| Formula | Symmetry | Case | Theory | Remark | Result | lab value |
|---|---|---|---|---|---|---|
| CdHgZnS3 | Pmm2 | - | r2SCAN+D4 | - | calculated maximum bandgap in the neighbourhood of the Fermi energy 1.044 eV; calculated ε(lowest unoccupied) − ε(highest occupied) 1.044 eV | - |
| B2 Mo3 | P4/mbm | - | WC | - | electronic DOS in a window of about ±0.4 eV centered on the Fermi energy 0.537 states/eV per atom | - |
| Cu1 F6 Y1 | R-3 | Cd at the Cu position (CdCu), 1 in 4 | PET-OMat-S (machine-learned potential) | - | substitution energy E_sub -0.43 eV | - |
| Mg1 Pd4 Y3 | P4/mmm | neutral B interstitial defect (B_i), 32-atom cell | HSE06 hybrid DFT | - | electronic DOS in a window of about ±0.4 eV centered on the Fermi energy 0.409 states/eV per atom | - |
| Ag4 Zn3 Zr2 | Fmmm | (001) facet, 6.7 Å film | SevenNet-l3i5 (machine-learned potential) | - | E_surf 0.82 J/m² | - |
| Fe1 Ga1 Mn1 Ni1 | F-43m | - | HISS | - | net magnetic moment μ 1.82 μB per atom | saturation moment per atom 0.8625 μB (5 K, SQUID magnetometry) |
| Ir3 Ti5 | P6_3/mcm | neutral H interstitial defect (H_i), 32-atom cell, from the pure elements | BLYP | doubtful: it includes the strain energy of another functional's geometry | formation enthalpy -0.58 eV | - |
| Cu3 La2 Pd1 | Fmmm | - | r2SCAN meta-GGA | - | electronic DOS in a window of about ±0.4 eV centered on the Fermi energy 0.592 states/eV per atom | - |